crystal & space group & system & method & result & measured \\
\hline
Ge$_2$HfTaV$_2$ & P4mm & - & r²SCAN & lattice constant a 3.628 Å; lattice constant c 7.172 Å & - \\
AgCu$_2$ & Cm & cobalt substituting for copper (site 3 of 6), sublattice concentration 1/24 & r²SCAN & lattice constant a 3.924 Å; lattice constant b 3.919 Å; lattice constant c 15.85 Å; mean distance from the doped site to its 13 nearest neighbours 2.690 Å; change in volume per atom 0.158 % & - \\
Al$_5$Mo$_2$Ru & P4/mmm & - & r²SCAN & lattice constant a 3.798 Å; lattice constant c 8.199 Å & - \\
Ba2Pt2InPbGe4 & P4mm & - & r²SCAN & lattice constant a 4.721 Å; lattice constant c 10.74 Å; density 8.856 g/cm³; mean distance to the nearest neighbour 2.783 Å; mean distance from Pb to its 5 nearest neighbours 2.890 Å & - \\
CrIr & P4/mmm & - & PBEsol & lattice constant a 2.642 Å; lattice constant c 3.649 Å; density 15.93 g/cm³; mean distance to the nearest neighbour 2.611 Å; shortest distance between two atoms 2.611 Å & - \\
AlLuSi & Cmcm & - & r²SCAN & lattice constant a 3.947 Å; lattice constant b 9.999 Å; lattice constant c 5.578 Å; density 6.941 g/cm³; mean distance to the nearest neighbour 2.693 Å; shortest distance between two atoms 2.623 Å & a = 3.961, b = 10.047, c = 5.61 Å (295 K, XRD, on the paper's own axes) \\
Al$_3$GaN$_2$PSb & Amm2 & - & r²SCAN & lattice constant a 3.414 Å; lattice constant b 7.379 Å; lattice constant c 10.40 Å; density 4.202 g/cm³; mean distance to the nearest neighbour 2.101 Å; mean distance from Ga to its 2 nearest neighbours 2.083 Å & - \\
Ru$_2$Si$_2$Sm & I4/mmm & - & PBEsol & lattice constant a 4.157 Å; lattice constant c 9.723 Å; density 8.077 g/cm³; mean distance to the nearest neighbour 2.530 Å; shortest distance between two atoms 2.364 Å & a = 4.171, c = 9.66 Å (diffraction) \\
SrCa5S6 & C2/m & Se substituting for S (site 1 of 2), 1 in 18 & HSE06 & lattice constant a 7.071 Å; lattice constant b 12.25 Å; lattice constant c 7.070 Å; mean distance from the doped site to its 6 nearest neighbours 2.934 Å; change in volume per atom 0.742 % & - \\
Hg2Zn6S5Se3 & R3m & - & HSE06 & lattice constant a 3.981 Å; lattice constant c 78.88 Å & - \\
Zr5Si3N & P-31m & - & r²SCAN & lattice constant a 7.927 Å; lattice constant c 5.605 Å & - \\
AsS$_2$Sc$_4$Se & Cmmm & - & r²SCAN & lattice constant a 7.596 Å; lattice constant b 10.72 Å; lattice constant c 3.783 Å; density 4.288 g/cm³; mean distance to the nearest neighbour 2.651 Å; mean distance from Se to its 6 nearest neighbours 2.739 Å & - \\
Co2NiAg & I4/mmm & Pb substituting for Ag, 1 in 9 & r²SCAN & lattice constant a 3.590 Å; lattice constant c 7.813 Å; mean distance from the doped site to its 12 nearest neighbours 2.668 Å; change in volume per atom 1.278 % & - \\
FeCoPd2 & I4/mmm & - & PBEsol & lattice constant a 3.734 Å; lattice constant c 7.435 Å; density 10.50 g/cm³; mean distance to the nearest neighbour 2.634 Å; shortest distance between two atoms 2.634 Å & - \\
Zr4TiN5 & R-3m & - & r²SCAN & lattice constant a 3.204 Å; lattice constant c 39.08 Å & - \\
Cu$_5$Pt & Cm & lithium substituting for copper (site 5 of 5), sublattice concentration 1/30 & r²SCAN & lattice constant a 9.431 Å; lattice constant b 2.695 Å; lattice constant c 6.030 Å; mean distance from the doped site to its 12 nearest neighbours 2.607 Å; change in volume per atom -0.009 % & - \\